First-principles data

- K₃RbSeS₄ (space group R3m): HSE06+D3(BJ) theoretical energy band gap 1.8 eV
- RbGaCuN₂ (space group P4̄m2): SevenNet-0 (machine-learned potential) (remark: without LO-TO splitting) maximum zone-center phonon frequency (no LO-TO splitting) 400 cm⁻¹
- ZrTiNbN₃ (space group Imm2), -0.8% biaxial strain in the (001) plane: MACE-MPA-0 (machine-learned potential) average volume per atom 11 Å³ per atom
- Sc₂InAlO₆ (space group R3), -1% biaxial strain in the (0001) plane: mBJ (remark: doubtful) hole effective mass (harmonic mean over directions) 2.263 m0
- Mo4S3Se3Te2 (space group Pm): PET-MAD-S 1.6+D3(BJ) (machine-learned potential) lowest optical-branch frequency at the BZ center (negative for an imaginary mode) 26.06 cm⁻¹
- LaNi₂B₂C (space group I4/mmm), on the lattice of LuNi2B2C: PBEsol (remark: doubtful) D(E) averaged from about 0.2 eV below to about 0.2 eV above EF 0.496 states/eV per atom
- Ba-I: PET-OMAD-S (machine-learned potential) polycrystalline longitudinal sound velocity 1.926 km/s, speed of sound (shear waves, polycrystal) 1.177 km/s, Debye temperature from elastic wave velocities 99.75 K; vs experiment: longitudinal speed of sound = 2080 m/s (bcc, 293 K), transverse speed of sound = 1.28 km/s, Debye temperature = 110 K (low temperature)
- TaVC₂ (space group P4/mmm), on the lattice of TaNbC2: PBEsol compression modulus 220 GPa